Calculated properties

At the DFT (r2SCAN) level, Rb2PtC2 (P-3m1) shows an elastic constant C33 of 315.5 GPa, an elastic constant C44 of 5.62 GPa and a Voigt-Reuss-Hill Poisson ratio ν_VRH of 0.306. According to DFT (r2SCAN), MgZr2As3Cl (P4/mmm) has an elastic constant C33 of 195.1 GPa, an elastic constant C44 of 32.37 GPa, a Voigt-Reuss-Hill Poisson ratio ν_VRH of 0.262, a longitudinal sound speed in the polycrystalline material of 5.500 km/s, a transverse sound velocity vt of the polycrystalline aggregate of 3.125 km/s and a θD^el of 368.1 K. At the PBE+D3(BJ) level, NbSSe (P63mc) shows an elastic constant C33 of 65.56 GPa, an elastic constant C44 of 5.38 GPa and a Voigt-Reuss-Hill Poisson ratio ν_VRH of 0.312. According to DFT (PBE), Pb2ZrHfO6 (P4/mmm) (same cell size and shape as Pb2ZrTiO6) has an elastic constant C33 of 394.0 GPa, an elastic constant C44 of 72.00 GPa, a Voigt-Reuss-Hill Poisson ratio ν_VRH of 0.305, a longitudinal sound speed in the polycrystalline material of 6.006 km/s, a transverse sound velocity vt of the polycrystalline aggregate of 3.181 km/s and a θD^el of 443.9 K. At the DFT (PBEsol) level, wurtzite aluminum arsenide (same cell size and shape as GaAs) shows an elastic constant C33 of 151.5 GPa, an elastic constant C44 of 30.70 GPa, a Voigt-Reuss-Hill Poisson ratio ν_VRH of 0.285, a longitudinal sound speed in the polycrystalline material of 5.821 km/s, a transverse sound velocity vt of the polycrystalline aggregate of 3.192 km/s and a θD^el of 374.4 K. In experiments on unstrained AlAs (F-43m), the Poisson's ratio is 0.27 and the longitudinal speed of sound is 5.7 km/s (approximate, derived from GaAs/AlAs superlattice line frequencies with elastic model, along growth axis, Raman folded acoustic phonons). In experiments on unstrained AlAs (sphalerite, F-43m), the Debye temperature is 400 K. At the DFT (PBE) level, Ga2AlN3 (I-4m2) shows an elastic constant C33 of 258.5 GPa, an elastic constant C44 of 153.8 GPa, a Voigt-Reuss-Hill Poisson ratio ν_VRH of 0.248, an estimated Vickers hardness (empirical correlation) of 16.29 GPa, a longitudinal sound speed in the polycrystalline material of 7.973 km/s and a transverse sound velocity vt of the polycrystalline aggregate of 4.614 km/s. According to RPBE, ScInN2 (P4/mmm) has an elastic constant C33 of 258.6 GPa and an elastic constant C44 of 124.7 GPa. According to DFT (PBEsol), niobium oxide arsenate (P4/nmm) has an elastic constant C33 of 125.6 GPa, an elastic constant C44 of 43.47 GPa, a Voigt-Reuss-Hill Poisson ratio ν_VRH of 0.283, a longitudinal sound speed in the polycrystalline material of 6.246 km/s, a transverse sound velocity vt of the polycrystalline aggregate of 3.438 km/s and a θD^el of 485.3 K. According to DFT-LDA, wurtzite gallium arsenide has an elastic constant C33 of 163.5 GPa, an elastic constant C44 of 36.82 GPa, a Voigt-Reuss-Hill Poisson ratio ν_VRH of 0.244, an estimated Vickers hardness (empirical correlation) of 6.851 GPa, a longitudinal sound speed in the polycrystalline material of 4.977 km/s and a transverse sound velocity vt of the polycrystalline aggregate of 2.896 km/s. Experiment gives GaAs (F-43m) a Poisson's ratio of 0.24, a Knoop hardness of 750 kgf/mm² (300 K), a longitudinal speed of sound of 5.24 km/s and a transverse speed of sound of 3.35 km/s (single crystal, 300 K, piezoelectrically active shear mode). At the PBEsol+D3(BJ) level, wurtzite zinc telluride (P63mc) shows an elastic constant C33 of 96.81 GPa, an elastic constant C44 of 16.21 GPa, a Voigt-Reuss-Hill Poisson ratio ν_VRH of 0.337, a longitudinal sound speed in the polycrystalline material of 3.748 km/s, a transverse sound velocity vt of the polycrystalline aggregate of 1.860 km/s and a θD^el of 205.1 K. Measurements on ZnTe (F-43m) find a Poisson's ratio of 0.3 and a longitudinal speed of sound of 3.8 km/s (298 K). Measurements on ZnTe (zincblende, F-43m) find a Debye temperature of 223 K (from elastic constants, low-temperature limit). At the DFT (PBEsol) level, InGaBi2 (P3m1) shows an elastic constant C33 of 76.03 GPa and an elastic constant C44 of 14.39 GPa. At the DFT (PBEsol) level, Ga3PAs2 (P3m1) shows an elastic constant C33 of 153.5 GPa, an elastic constant C44 of 41.06 GPa, a Voigt-Reuss-Hill Poisson ratio ν_VRH of 0.242, an estimated Vickers hardness (empirical correlation) of 6.998 GPa, a longitudinal sound speed in the polycrystalline material of 5.239 km/s and a transverse sound velocity vt of the polycrystalline aggregate of 3.058 km/s. At the DFT (PBE) level, CaZnO2 (P3m1) (under an applied pressure of 0.5 GPa) shows an elastic constant C33 of 118.5 GPa, an elastic constant C44 of 20.95 GPa, a Voigt-Reuss-Hill Poisson ratio ν_VRH of 0.384, a longitudinal sound speed in the polycrystalline material of 5.694 km/s, a transverse sound velocity vt of the polycrystalline aggregate of 2.473 km/s and a θD^el of 336.8 K. At the DFT (PBE) level, scheelite-type sodium perrhenate shows an elastic constant C33 of 39.57 GPa, an elastic constant C44 of 9.04 GPa, a Voigt-Reuss-Hill Poisson ratio ν_VRH of 0.331, a longitudinal sound speed in the polycrystalline material of 2.642 km/s, a transverse sound velocity vt of the polycrystalline aggregate of 1.329 km/s and a θD^el of 180.0 K. At the DFT (PBEsol) level, gallium nitride (P63/mmc) (under an applied pressure of 10 GPa) shows an elastic constant C33 of 237.0 GPa and an elastic constant C44 of 116.9 GPa. According to DFT (r2SCAN), ThPd4Al8 (I4/mmm) (on the lattice of ThCu4Al8) has an elastic constant C33 of 367.4 GPa, an elastic constant C44 of 73.52 GPa, a Voigt-Reuss-Hill Poisson ratio ν_VRH of 0.282, a longitudinal sound speed in the polycrystalline material of 6.408 km/s, a transverse sound velocity vt of the polycrystalline aggregate of 3.529 km/s and a θD^el of 470.4 K. At the DFT (PBE) level, hexagonal diamond Si (P63/mmc) shows an elastic constant C33 of 207.5 GPa, an elastic constant C44 of 51.35 GPa, a Voigt-Reuss-Hill Poisson ratio ν_VRH of 0.207, an estimated Vickers hardness (empirical correlation) of 9.673 GPa, a longitudinal sound speed in the polycrystalline material of 8.706 km/s and a transverse sound velocity vt of the polycrystalline aggregate of 5.293 km/s. In the lab, Si (Fd-3m) shows a longitudinal speed of sound of 9101 m/s and a transverse speed of sound of 5420 m/s (average value). In the lab, Si (diamond, Fd-3m) shows a Poisson's ratio of 0.22 (single crystal) and a Knoop hardness of 1150 kgf/mm² (300 K). According to DFT (PBEsol), SrCdF4 (R-3m) has an elastic constant C33 of 128.9 GPa, an elastic constant C44 of 38.30 GPa, a Voigt-Reuss-Hill Poisson ratio ν_VRH of 0.348, a longitudinal sound speed in the polycrystalline material of 4.928 km/s, a transverse sound velocity vt of the polycrystalline aggregate of 2.378 km/s and a θD^el of 326.8 K. According to DFT-LDA, boron nitride (P-6m2) (P-6m2 before relaxation) has an elastic constant C33 of 30.07 GPa, an elastic constant C44 of 5.81 GPa and a Voigt-Reuss-Hill Poisson ratio ν_VRH of 0.218. Experimentally, BN (cubic, F-43m) has a Poisson's ratio of 0.12 (polycrystal, 298 K). According to DFT (PBEsol), PbCdS2 (P4/mmm) has an elastic constant C33 of 142.5 GPa, an elastic constant C44 of 21.59 GPa, a Voigt-Reuss-Hill Poisson ratio ν_VRH of 0.300, a longitudinal sound speed in the polycrystalline material of 3.946 km/s, a transverse sound velocity vt of the polycrystalline aggregate of 2.110 km/s and a θD^el of 247.6 K. According to rev-vdW-DF2, PbSnO2 (P4mm) has an elastic constant C33 of 28.95 GPa, an elastic constant C44 of 23.13 GPa and a Voigt-Reuss-Hill Poisson ratio ν_VRH of 0.268. According to PBE+D3, 2H-SiC (P63mc) (started as wurtzite) has an elastic constant C33 of 550.1 GPa, an elastic constant C44 of 158.1 GPa, a Voigt-Reuss-Hill Poisson ratio ν_VRH of 0.159, an estimated Vickers hardness (empirical correlation) of 29.14 GPa, a longitudinal sound speed in the polycrystalline material of 12.17 km/s and a transverse sound velocity vt of the polycrystalline aggregate of 7.751 km/s. In the lab, SiC (6H, P63mc) shows a Vickers hardness of 25 GPa (approximate value, substrate in annealed joint). In the lab, SiC (phase not stated) shows a longitudinal speed of sound of 11.94 km/s (ceramic, sintered, 3.16 g/cm3) and a transverse speed of sound of 7.27 km/s. In the lab, SiC (α, P63mc) shows a Poisson's ratio of 0.16 (ceramic, sintered). According to DFT (PBEsol), HgZnS2 (R3m) has an elastic constant C33 of 121.2 GPa, an elastic constant C44 of 20.56 GPa, a Voigt-Reuss-Hill Poisson ratio ν_VRH of 0.349, a longitudinal sound speed in the polycrystalline material of 3.954 km/s, a transverse sound velocity vt of the polycrystalline aggregate of 1.905 km/s and a θD^el of 226.8 K. At the rev-vdW-DF2 level, wurtzite cadmium telluride (P63mc) shows an elastic constant C33 of 65.57 GPa, an elastic constant C44 of 9.97 GPa, a Voigt-Reuss-Hill Poisson ratio ν_VRH of 0.354, a longitudinal sound speed in the polycrystalline material of 3.093 km/s, a transverse sound velocity vt of the polycrystalline aggregate of 1.468 km/s and a θD^el of 149.8 K. As measured, CdTe (F-43m) has a Debye temperature of 161 K (calorimetric, low-temperature heat capacity). As measured, CdTe (zincblende, F-43m) has a Poisson's ratio of 0.41, a longitudinal speed of sound of 3.4 km/s (300 K) and a transverse speed of sound of 1.7 km/s (300 K).